ScAlAs₂ [P3m1], on the lattice of GaAlAs2 by PBE => calculated energy gap 1.48 eV
HfVN₂ [P4/mmm] by PBE (remark: not the ground state; without LO-TO splitting) => highest-frequency Γ mode without LO–TO splitting 538 cm-1
TaAl5 [P6322] by PBEsol => formation energy from the elements -0.16 eV atom⁻¹
ordered Sc₀.₇₅In₀.₂₅N [P4/mmm] by PET-OMat-S (machine-learned potential) => formation energy from the elements -1.38 eV atom⁻¹
ordered PdGe₀.₂₅Si₀.₇₅ [Pm] by PBEsol (remark: doubtful: it includes the strain energy of another functional's geometry) => formation energy from the elements -0.57 eV atom⁻¹
ordered InSe₀.₇₅S₀.₂₅ [P6̄m2] by LDA (remark: doubtful: the gap is so narrow that the bands may be inverted) => hole effective mass (harmonic mean over directions) 0.072 m₀
Cs2LiSbI6 [Fm-3m], +1.5% biaxial strain in the (001) plane, other dimensions held by PBE+D4 (remark: doubtful) => hole effective mass (harmonic mean over directions) 0.944 m₀
ordered In₀.₈Ga₀.₂P₀.₆As₀.₄ [R3m], +1.2% biaxial strain in the (0001) plane by PBEsol => (0001) out-of-plane strain -0.683 %
Se [Pm-3m] by PET-MAD-S 1.6 (machine-learned potential) (remark: doubtful: it includes the strain energy of another functional's geometry) => ΔE (vs. P3121 phase) 203.0 meV atom⁻¹
NaCaI3 [Pnma] by PBEsol => electron effective mass m* 0.83 m₀
ordered Mg₀.₅Zn₀.₅GeO₃ [C2/c], on the lattice of MgZnSi2O6 by PBE => calculated energy gap 2.96 eV
Cu₆STe₅ [Pmm2] by LDA => density of electronic states g(E) within roughly 0.4 eV on either side of the Fermi level 0.479 states/eV per atom
Mn₃PtCu₂Sb₃ [P3m1] by PET-OMat-S (machine-learned potential) => bulk modulus B0 80 GPa
ordered GeS₀.₅Te₀.₂₅Se₀.₂₅ [Pm] by r2SCAN => electron effective mass m* 0.27 m₀
InSb3Te6 [Cm], +5.4% shear strain between [001] and [010] by r²SCAN+D3(BJ) => calculated energy gap 0.22 eV
CrNBr [Cmmm], at 6 GPa by PBE => cell volume per atom 14.4 A^3/atom
MgCdAsCl [P6̄m2] by PW91 => cell volume per atom 26.5 A^3/atom
gamma-Ba₄Ta₂O₉ [P6₃/m], -2.4% biaxial strain in the (0001) plane by PET-OMAD-S (machine-learned potential) => lowest Γ-point phonon frequency excluding acoustic modes (imaginary reported as negative) 31.66 cm-1
LaY₂AlO₆ [Pmn2₁] by PBEsol => formation energy from the elements -3.29 eV atom⁻¹
Mg2CdHgTe4 [Cm], +0.75% biaxial strain in the (001) plane by RPBE => electron effective mass m* 0.11 m₀
Sc₂SnO₅ [Cmcm] by SevenNet-0 (machine-learned potential) (remark: without LO-TO splitting) => highest-frequency Γ mode without LO–TO splitting 712 cm-1
ferroelectric orthorhombic HfO₂, -1% uniaxial strain along [100] by PBEsol => electron effective mass m* 2.12 m₀
SiGe [Pmma], +2.4% biaxial strain in the (100) plane by PBE => lattice constant a 3.929 Å, unit-cell edge length b 4.070 Å, unit cell dimension c 5.740 Å, crystal density 3.644 g/cm^3, average nearest-neighbor distance 2.440 Å, shortest Ge nearest-neighbour distance 2.478 Å
ordered Mg₀.₇₅Cd₀.₂₅O [P2/m], on the lattice of Mg3ZnO4 by PBE => GH 110.3 GPa, E_Hill 281.1 GPa, VRH Poisson's ratio 0.274, isotropic aggregate VP 8.177 km s⁻¹, polycrystalline shear wave velocity 4.561 km s⁻¹
ZnV₂O₆ [C2] by PBE0 => calculated energy gap 4.86 eV [observed: ZnV2O6 (C2/m): band gap = 2.09 eV (powder, diffuse reflectance)]
CSi₂ [P3̄m1] by PET-OMat-S (machine-learned potential) => cell volume per atom 15.3 A^3/atom
scheelite LaNbO₄, +1% biaxial strain in the (001) plane by PET-MAD-S 1.6+D3(BJ) (machine-learned potential) => lowest Γ-point phonon frequency excluding acoustic modes (imaginary reported as negative) 84.37 cm-1
Co2NiSi6 [I4/mmm] by optB88-vdW => density of electronic states g(E) within roughly 0.2 eV on either side of the Fermi level 0.272 states/eV per atom
Ta2Nb5C7 [C2/m], C2/m order with 48% unlike pairs by PBEsol => density of electronic states g(E) within roughly 0.4 eV on either side of the Fermi level 0.347 states/eV per atom, energy difference ΔE with respect to the C2/m arrangement having 33% dissimilar-atom pairs -0.739 meV atom⁻¹
Cu₆MnO₄ [P4₂/nmc] by r2SCAN => magnetic moment per atom 0.46 μ_B/atom
RuWMo₂ [Fm3̄m] by rSCAN => density of electronic states g(E) within roughly 0.2 eV on either side of the Fermi level 1.248 states/eV per atom, average Fermi velocity 3.872 10⁵ m/s
ScCuOTe [Pmm2] by SevenNet-l3i5 (machine-learned potential) => cell volume per atom 19.2 A^3/atom